Calculated properties

DFT-PBEsol predicts that monoclinic ordered Ta₀.₆₂₅Nb₀.₃₇₅Co in Cm has a volume of 13.9 Å³/atom.
PET-OMat-S (machine-learned potential) gives tetragonal Fe₄PtPd₂Ni₃ in P4mm a volume of 12.7 Å³/atom.
DFT-PBEsol predicts that Mg2La3In in P4/mmm has a volume of 29.8 Å³/atom.
hybrid DFT (HSE06) predicts that monoclinic ordered Hf₀.₂₅Zr₀.₇₅IrNi in Cm has a volume of 15.7 Å³/atom.
r2SCAN+rVV10 predicts that tetragonal Ti₄MnRh₃ in P4/mmm has a volume of 14.1 Å³/atom.
r2SCAN+D3(BJ) predicts that orthorhombic ordered Ni₅AsTe₀.₅Se₁.₅ in Amm2 has a volume of 14.7 Å³/atom.
DFT (r2SCAN) gives SrAu2Sn2 in P21/m a volume of 25.2 Å³/atom.
PBE0-1/3 predicts that Ba6Au3Sb2As in Immm has a volume of 34.1 Å³/atom.
MACE-MPA-0 (machine-learned potential) predicts that monoclinic Ca₃Ir₂B in C2/c has a volume of 22.1 Å³/atom.
hybrid DFT (HSE06) gives monoclinic Sc₂Rh₄ZnGe in C2/m a volume of 14.7 Å³/atom.
DFT-PBEsol gives tetragonal NbRh in P4/mmm a volume of 15.3 Å³/atom. Experimentally, NbRh (P4/mmm) has a volume of 15.38 Å³/atom (diffraction).
DFT (r2SCAN) predicts that Ag2AsS3 in Imm2 has a volume of 22.6 Å³/atom.